When wurtzite InN in P63mc is calculated with DFT (PBEsol), the bulk modulus K is 135 GPa. As measured, it has a bulk modulus of 144 GPa (wurtzite, X-ray diffraction).
We ran rev-vdW-DF2 on AlB$_{3}$N$_{4}$ in #44 (under 3 GPa) (remark: doubtful) and found that its effective mass of electrons is 1.77 m0.
When a nanosheet of TaInPCl is calculated with MACE-MPA-0 (machine-learned potential), the lowest zone-center optical phonon frequency (negative if imaginary) is 24.80 cm-1.
We ran DFT (PBE) on ScAlN2 in P4/mmm and found that its enthalpy of formation is -1.39 eV atom⁻¹.
We ran r2SCAN meta-GGA on β′-AgZn and found that its density of states N(E) averaged over approximately E$_{F}$ ± 0.2 eV is 0.239 states/eV per atom and its average electron speed at the Fermi level is 14.68 10⁵ m/s.
When wurtzite InAs is calculated with B3PW91, the calculated E$_{g}$ is 0.53 eV. Experimentally, InAs (wurtzite, P63mc) has a band gap of 0.44 eV (nanostructure, 300 K, polarized photocurrent spectroscopy).
We ran PBE+SOC on Nb and found that its density of states N(E) averaged over approximately E$_{F}$ ± 0.2 eV is 1.539 states/eV per atom and its average electron speed at the Fermi level is 5.501 10⁵ m/s.
We ran PET-OMat-S (machine-learned potential) on Ti$_{3}$Hf$_{5}$C$_{4}$ (titanium hafnium carbide) in #156 and found that its Voigt–Reuss–Hill shear modulus is 70.91 GPa, its E$_{Hill}$ is 181.2 GPa, its elastic tensor component C$_{11}$ is 288.3 GPa, its elastic tensor component C$_{12}$ is 93.14 GPa, its elastic tensor component C$_{13}$ is 65.50 GPa and its elastic tensor component C$_{33}$ is 215.1 GPa.
We ran WC on HfO$_{2}$ (hafnium oxide) in #137 (remark: doubtful: it includes the strain energy of another functional's geometry) and found that its enthalpy of formation is -3.60 eV atom⁻¹. In experiments on HfO2 (phase not stated), the formation enthalpy is -271.5 kcal/mol, or -3.924 eV/atom (298 K).
When ZrO2 in P42/nmc (+3% shear strain between [001] and [100]) is calculated with rigid-ion Morse (force field) (remark: doubtful: this method may have relaxed the cell to another structure than the given one), the E$_{strain}$ is 3.436 meV per atom and the τ is 3.320 GPa.
When fcc Fe in #225 is calculated with DFT (PBE) (remark: not the ground state), the mean atomic volume is 10.7 A^3/atom. Experiment gives it a volume of 11.58 Å³/atom (diffraction).
When HfWTi$_{2}$O$_{8}$ (hafnium tungsten titanium oxide) in #25 is calculated with PET-MAD-S 1.6 (machine-learned potential) (remark: without LO-TO splitting), the highest-frequency Γ mode without LO–TO splitting is 936 cm-1.
When CoCl$_{2}$ (cobalt chloride) in #12 is calculated with rVV10, the a is 6.217 Å, the b lattice parameter is 3.560 Å, the unit-cell parameter c is 6.021 Å, the crystallographic density D$_{x}$ is 3.449 g cm⁻³, the mean distance to the closest neighbouring atom is 2.450 Å and the conventional unit-cell parameter β is 110.3 degrees. Experimentally, CoCl2 (R-3m) has a density of 3.37 g/cm³ (298 K).
We ran AM05 on ScCu$_{2}$InO$_{4}$ (scandium copper indium oxide) in #12 ((001) in-plane biaxial strain of -0.75%) and found that its calculated E$_{g}$ (direct) is 1.335 eV.
We ran MACE-MPA-0 (machine-learned potential) on CaCr2PAs in I4mm (remark: doubtful: it relaxed to a cell whose proportions differ from the given one's by over 8%) and found that its bulk modulus K is 60 GPa.
We ran HSE06 hybrid DFT on a nanosheet of MoTe$_{2}$ (molybdenum telluride) and found that its calculated E$_{g}$ (direct) is 1.597 eV.
When KCdSb (potassium cadmium antimonide) in #129 (uniaxial strain ∥ [110]: -1.5%) is calculated with DFT (PBEsol) (remark: without LO-TO splitting), the highest-frequency Γ mode without LO–TO splitting is 145 cm-1.
When tetragonal TlTcO$_{4}$ is calculated with MS2, the effective mass of electrons is 1.18 m0.
When ScAuP (scandium gold phosphide) in #189 is calculated with DFT (PBEsol) (remark: doubtful), the mean distance to the closest neighbouring atom is 2.541 Å.
We ran SevenNet-0 (machine-learned potential) on BaCa$_{2}$PbO (barium calcium lead oxide) in #123 ((100) in-plane biaxial strain of +0.5%) (remark: without LO-TO splitting) and found that its highest-frequency Γ mode without LO–TO splitting is 255 cm-1.
When intermetallic HfZrNi$_{2}$Sn$_{2}$ in #160 is calculated with DFT (PBE), the a is 4.336 Å, the unit-cell parameter c is 21.25 Å, the crystallographic density D$_{x}$ is 8.993 g cm⁻³, the mean distance to the closest neighbouring atom is 2.646 Å, the shortest Sn–X distance (X in the first shell) is 2.637 Å and the first-shell Sn bond distance (max.) is 2.675 Å.
When FeBr$_{3}$ (iron bromide) in #148 ((0001) in-plane biaxial strain of -2.4%) is calculated with rVV10, the calculated E$_{g}$ is 0.35 eV.
We ran DFT (PBE) on KLaO$_{2}$ (potassium lanthanum oxide) in #166 ((10$\bar{1}$0) in-plane biaxial strain of +3.6%) and found that its mean atomic volume is 20.1 A^3/atom. Experimentally, unstrained KLaO2 (R-3m) has a volume of 18.49 Å³/atom (diffraction).
When WSe3 in Pm-3m is calculated with r2SCAN meta-GGA, the mean atomic volume is 29.7 A^3/atom.
We ran DFT (PBEsol) on Be3ZnO3Se in Pm and found that its a is 5.156 Å, its b lattice parameter is 3.133 Å, its unit-cell parameter c is 5.395 Å, its crystallographic density D$_{x}$ is 4.196 g cm⁻³, its mean distance to the closest neighbouring atom is 1.731 Å and its conventional unit-cell parameter β is 94.91 degrees.
We ran PW91 on hexagonal close-packed Mg ((0001) in-plane biaxial strain of +2%) and found that its density of states N(E) averaged over approximately E$_{F}$ ± 0.2 eV is 0.426 states/eV per atom, its average electron speed at the Fermi level is 10.05 10⁵ m/s, its E$_{strain}$ is 3.587 meV per atom and its average in-plane stress (σ$_{xx}$ + σ$_{yy}$)/2 (tensile > 0) is 1.348 GPa.
When Bi4O4Cl3Br in Amm2 (+3% biaxial strain in the (001) plane) is calculated with PBE+D3(BJ), the effective mass of electrons is 0.40 m0.
We ran r2SCAN meta-GGA on Sc$_{5}$AlN$_{6}$ (scandium aluminum nitride) in #12 (uniaxial strain ∥ [100]: +1.5%) and found that its first-shell Sc bond distance (max.) is 2.288 Å and its average strain perpendicular to the loading direction is -0.262 %.
When W$_{4}$MoN$_{5}$ (tungsten molybdenum nitride) in #187 ((0001) in-plane biaxial strain of -0.8%) is calculated with DFT (PBEsol), the average in-plane stress (σ$_{xx}$ + σ$_{yy}$)/2 (tensile > 0) is -5.720 GPa.
We ran SevenNet-l3i5 (machine-learned potential) on NaLaTi2O6 in P4/mmm and found that its bulk modulus K is 175 GPa.
When Cu2Sc3GaO8 in R-3m (-1.5% biaxial strain in the (11-20) plane) is calculated with r2SCAN meta-GGA, the max. atomic spin moment m$_{s}$ is 0.680 Bohr magnetons, the E$_{strain}$ is 4.461 meV per atom and the average in-plane stress (σ$_{xx}$ + σ$_{yy}$)/2 (tensile > 0) is -4.103 GPa.
When PtPd2 in I4/mmm (-2% uniaxial strain along [100]) is calculated with SevenNet-0 (machine-learned potential), the mean atomic volume is 15.5 A^3/atom.